Within PBE+D3, GdPt [Pnma] is found to have a cell length a of 6.993 Å, a lattice parameter b of 4.517 Å and a lattice parameter c of 5.564 Å. In experiments on GdPt (Pnma), a = 7.164, b = 4.458, c = 5.574 Å (diffraction, on the paper's own axes).
Within PBEsol, PrPt [Pnma] is found to have a cell length a of 7.333 Å, a lattice parameter b of 4.561 Å and a lattice parameter c of 5.704 Å.
NiAs-type PtSn was studied in HSE06, where its cell length a equals 4.122 Å and its lattice parameter c equals 5.471 Å. Measurements on it find a = 4.1, c = 5.432 Å (niggliite).
Within optB88-vdW, CdCl2-type NiI2 [R-3m] is found to have a cell length a of 3.956 Å and a lattice parameter c of 19.306 Å. In the lab, NiI2 (R-3m) shows a = 3.892 Å (CdCl2 type).
rutile FeF₂ [P4₂/mnm] was studied in revTPSS, where its cell length a equals 4.679 Å and its lattice parameter c equals 3.339 Å. In the lab, it shows a = 4.69, c = 3.31 Å (rutile).
Li₂ZnSnSe₄ [Pc] was studied in rev-vdW-DF2, where its cell length a equals 6.752 Å, its lattice parameter b equals 7.080 Å, its lattice parameter c equals 10.729 Å and its lattice angle β equals 128.96 °. Experiment gives it a = 6.685, b = 7.03 Å (single crystal, 296 K, single-crystal X-ray diffraction, on the paper's own axes).
spinel Yb₂CdS₄ was studied in PBE0, where its cell length a equals 11.119 Å. In experiments on it, a = 11.068 Å (spinel).
Within r2SCAN0, orthorhombic SnS [Pnma] is found to have a cell length a of 11.413 Å, a lattice parameter b of 3.931 Å and a lattice parameter c of 4.560 Å. When it is measured, a = 11.19, b = 3.98, c = 4.33 Å (295 K, synchrotron powder XRD, on the paper's own axes).
CsCl-type TiOs was studied in r2SCAN, where its cell length a equals 3.080 Å. In experiments on it, a = 3.081 Å (B2).
CoP₂ [P2₁/c] was studied in r2SCAN, where its cell length a equals 5.528 Å, its lattice parameter b equals 5.532 Å, its lattice parameter c equals 5.594 Å and its lattice angle β equals 114.36 °. Measurements on CoP2 (P21/c) find a = 5.55, b = 5.54, c = 5.61 Å (powder, on the paper's own axes).
Within PBE, BaMnO₃ [P6₃mc] is found to have a cell length a of 5.757 Å and a lattice parameter c of 4.830 Å. As measured, BaMnO3 (P63mc) has a = 5.7, c = 4.816 Å (powder X-ray diffraction).
Within PBEsol, BaSnS₂ [P2₁/c] is found to have a cell length a of 6.048 Å, a lattice parameter b of 12.047 Å, a lattice parameter c of 6.203 Å and a lattice angle β of 96.86 °. As measured, it has a = 6.092, b = 12.162, c = 6.246 Å (monoclinic, P21/c setting, powder XRD, on the paper's own axes).
Within B3LYP, cubic ThO₂ is found to have a cell length a of 5.642 Å. In the lab, ThO2 (Fm-3m) shows a = 5.597 Å (cubic).
Within LDA, NbS₂Cl₂ [C2/m] is found to have a cell length a of 6.093 Å, a lattice parameter b of 10.973 Å, a lattice parameter c of 6.425 Å and a lattice angle β of 109.10 °. As measured, it has a = 6.278, b = 11.091, c = 6.693 Å (crystal structure determination, on the paper's own axes).
jeppeite (K₂Ti₆O₁₃) [C2/m] was studied in LAK, where its cell length a equals 15.706 Å, its lattice parameter b equals 3.793 Å, its lattice parameter c equals 9.220 Å and its lattice angle β equals 99.92 °.
1T-CrTe₂ was studied in SCAN, where its cell length a equals 3.828 Å and its lattice parameter c equals 6.217 Å. In the lab, it shows a = 3.79, c = 6.1 Å (1T, quoted from earlier experiment).